cubic RbZnF3: theory against experiment

Lattice constant a. Experiment gives 4.122 Å. Calculations give 4.105 Å with GGA-PBEsol, 4.107 Å with r²SCAN and 4.188 Å with GGA-PBE.